DFT results

Calculations on Zn5S3Se2 in Cm, #8 (+3% uniaxial strain along [001]) with LDA yield an electron effective mass m* of 0.12 mₑ.
Calculations on LiAsF6 in R-3 with r²SCAN+rVV10+SOC yield a formation energy per atom of -2.52 eV/atom.
With PBEsol, we obtain for δ3-MoN (+3.6% uniaxial strain along [0001]) an average lateral strain of -0.985 %.
Calculations on monoclinic AlNbO4 with LDA (remark: doubtful) yield an electron effective mass m* of 1.23 mₑ.
As measured, unstrained SiC (R3m) has a volume of 10.34 Å³/atom (diffraction). Calculations on 4H-SiC (+0.75% biaxial strain in the (0001) plane) with PBE yield a V/N of 10.6 A^3/atom.
Calculations on CaZn3O4 in Amm2 with MACE-MPA-0 (machine-learned potential) (remark: without LO-TO splitting) yield a highest Γ-point phonon frequency of 544 cm^-1.
Calculations on LaFeSi in P4/nmm, #129 (+0.5% uniaxial strain along [110]) with MACE-MPA-0 (machine-learned potential) yield a lowest Γ-point phonon frequency excluding acoustic modes (imaginary reported as negative) of 82.73 cm^-1.
With LDA, we obtain for Mo2S3Te in P3m1 a calculated band-gap energy of 0.27 eV.